crystal  symmetry  system  functional  remark  result  experiment
AgAl  I4_1/amd  lattice parameters set to AgIn values  r²SCAN  doubtful  average electron speed at the Fermi level 10.34 10⁵ m/s  -
InLuScZn  I4/mmm  (110)-plane biaxial strain: -1.5%  r²SCAN+SOC  -  atomic volume 21 Å³ per atom  -
LaO6Sr2Ta  R-3  -  PBEsol  -  lowest zone-center optical phonon frequency (negative if imaginary) 77.81 cm⁻¹; mean high-frequency relative permittivity 4.477; zero-frequency electronic refractive index (directional average) 2.116; birefringence (ne − no) -0.025  -
HfIn6Mg2Zr3  I4mm  under 1.5 GPa  HSE06  -  atomic volume 22 Å³ per atom  -
K2Ag2ThS4  C2/m  -0.8% uniaxial strain along [100]  SevenNet-0 (machine-learned potential)  -  strain energy Es 0.270 meV atom⁻¹; uniaxial stress (tension positive) -0.418 GPa  -
GeNbTi  I4/mmm  -  HSEsol  -  calculated band gap 0.0 eV  -
Zn2SiO4  I-42m  -  LAK  -  CBM effective mass 0.37 mₑ  -
AlS4TlZn  I-4  -  PBEsol  doubtful  ε(0) 11  -
Cr2Ru  Fd-3m  -  HSE06  -  density of states within about 0.4 eV of the Fermi energy 0.593 states/eV per atom  -
VCo  P2/m  -  vdW-DF3-opt1  -  atomic volume 11 Å³ per atom  -
InBi  P4/nmm  +2.4% biaxial strain in the (001) plane  PBEsol  -  atomic volume 29 Å³ per atom  unstrained InBi (P4/nmm): volume = 29.88 Å³/atom (diffraction)
GeSi11  P-4m2  -  r²SCAN  -  ΔEf 0.0 eV atom⁻¹  -
NbPd2Ta  P4/mmm  -  PET-OMat-S (machine-learned potential)  -  lowest zone-center optical phonon frequency (negative if imaginary) 84.55 cm⁻¹  -
CoNiSi3W  Pmm2  -  PBEsol  -  atomic volume 14 Å³ per atom  -
wurtzite AlAs  -  -  r²SCAN  -  isotropic aggregate VP 6.039 km s⁻¹; vt (polycrystal) 3.446 km s⁻¹; elastic Debye temperature θD 401.6 K  AlAs (F-43m): longitudinal speed of sound = 5.7 km/s (approximate, derived from GaAs/AlAs superlattice line frequencies with elastic model, along growth axis, Raman folded acoustic phonons); AlAs (sphalerite, F-43m): Debye temperature = 400 K
LaInS2  R-3m  -  vdW-DF  doubtful: the gap is so narrow that the bands may be inverted  directional harmonic mean hole mass ⟨1/mh*⟩⁻¹ 0.319 mₑ  -